Formula; Space group; Case; Theory; Remark; Result; observed
Ta3AlC; Pm-3m; -; revPBE; -; lowest q = 0 optical phonon frequency ν_opt (minus sign if imaginary) 127.9 cm⁻¹; -
cubic cesium cadmium chloride; Pm-3m; (001) plane strained biaxially by +3%; PET-OMAD-S+D3(BJ) (machine-learned potential); -; "total energy per atom referenced to zero strain 11.29 meV per atom; direction-averaged in-plane stress σ_ip (positive for tension) 2.030 GPa"; -
Ti3Mo3Si4; Amm2; -; GGA-PBEsol; -; atomic volume 14 Å³/atom; -
argutite (germanium dioxide); -; pressurized to 4 GPa; HSE06@PBE; -; calculated lowest direct band-gap energy E_dir 3.981 eV; GeO2 (rutile, P42/mnm) at ambient pressure: band gap 4.68 eV
W3Ru2Si10; C2/m; -; GGA-PBE; -; atomic volume 13 Å³/atom; -
WS2; P63/mmc; -1.2% biaxial strain in the (0001) plane; r2SCAN+D3(BJ)-ATM; -; lowest q = 0 optical phonon frequency ν_opt (minus sign if imaginary) 24.02 cm⁻¹; -
MgZnBr4; Cmmm; -; RPBE; -; lowest q = 0 optical phonon frequency ν_opt (minus sign if imaginary) -50.85 cm⁻¹; -
SnCO4; P4/nbm; -; MACE-MPA-0 (machine-learned potential); -; "elastic tensor component C11 72.89 GPa; elastic tensor component C12 111.8 GPa; elastic tensor component C13 38.17 GPa; elastic tensor component C33 318.1 GPa; elastic tensor component C44 85.40 GPa"; -
ScGaN2; R-3m; -; GGA-PBE; doubtful: it includes the strain energy of another functional's geometry; formation enthalpy -0.9 eV per atom; -
Na4B2O5; C2/c; +2% biaxial strain in the (100) plane; GGA-PBE; -; "maximum first-shell bond length around oxygen 1.448 Å; (100) out-of-plane strain -1.530 %"; -
Al2Au; Fm-3m; cell parameters taken from Al2Cu; GGA-PBEsol; -; "elastic tensor component C44 55.85 GPa; ν_H 0.399; polycrystalline longitudinal sound velocity 5.521 km/s; transverse sound velocity v_t of the polycrystalline aggregate 2.259 km/s; Θ_D (elastic) 304.2 K"; unstrained Al2Au (CaF2 type, Fm-3m): Debye temperature 297 K (calorimetric, from 1.4-4.2 K heat capacity, low-temperature calorimetry)
Hg4SeTe3; P3m1; -; WC; -; calculated band gap 0.0 eV; -
TaNbN2; C2; -3.6% [100] uniaxial strain; GGA-PBE; -; "lattice parameter a 3.968 Å; b lattice parameter 10.37 Å; c-axis lattice parameter 6.542 Å; D_calc 11.73 g/cm³; average nearest-neighbor distance 2.160 Å; smallest first-neighbour distance of nitrogen 2.158 Å"; -
HfTiC2; R-3m; (0001) plane strained biaxially by -1.5%; GGA-PBE; -; atomic volume 11 Å³/atom; -
LiBSe2; Cm; -; AM05; doubtful: it relaxed to a cell whose proportions differ from the given one's by over 8%; atomic volume 22 Å³/atom; -
BaSrZr2O6; Amm2; -; GGA-PBEsol; -; atomic volume 14 Å³/atom; -
rutile MgF2; P42/mnm; -; PBE+U; -; calculated lowest direct band-gap energy E_dir 6.850 eV; band gap 12.4 eV (reflectance)
Pb3ZrHf2O9; Pm; -; LDA; -; calculated lowest direct band-gap energy E_dir 2.723 eV; -
PbSnAs2; R3m; -; PBE+D3(BJ)+SOC; doubtful: it includes the strain energy of another functional's geometry; formation enthalpy 0.1 eV per atom; -
PtAu; Pm-3m; -; GGA-PBE; -; formation enthalpy 0.1 eV per atom; -
GeTe (germanium telluride); -; freestanding sheet; LDA; -; orientationally averaged effective hole mass (harmonic average) 0.078 m_e; -
Pb2HfTiS6; Pmm2; pressurized to 4 GPa; GGA-PBE; doubtful; effective mass of electrons 0.43 m_e; -
Ti3C2Al; P63/mmc; -; r²SCAN; -; formation enthalpy -0.9 eV per atom; -
TiNbS4; Cmmm; -; r²SCAN; doubtful: it includes the strain energy of another functional's geometry; relative energy E_rel (reference: R-3m structure) -327.6 meV per atom; -